Calculated properties

According to HSE06+D3(BJ), ClBr [P21/c] has a calculated band gap of 2.51 eV. According to DD-PBE0, triclinic C26H18Se2 [P-1] has a calculated band gap of 3.58 eV. According to sX-LDA, WReTe4 [Pmmn] has a calculated band gap of 0.00 eV. According to hybrid DFT (HSE06), hexagonal yttrium orthophosphate [P6222] has a calculated band gap of 6.30 eV. In the lab, YPO4 (I41/amd) shows an optical gap of 8.55 eV (powder, 7 K, exciton peak in VUV luminescence excitation spectrum). According to MGGAC, HfZr3STe7 [P3m1] (at 6 GPa) has a calculated band gap of 0.00 eV. At the hybrid DFT (HSE06) level, monoclinic BaSrCuAsO [Cm] (remark: doubtful: a label or description may not fit the structure that was computed) shows a calculated band gap of 1.25 eV. According to HSEsol, cubic Ru2CoSi [F-43m] (at the lattice parameters of Fe2CoSi) has a calculated band gap of 0.00 eV. According to DFT (r2SCAN), MnRu2Li [R-3m] (at 12 GPa) has a calculated band gap of 0.00 eV.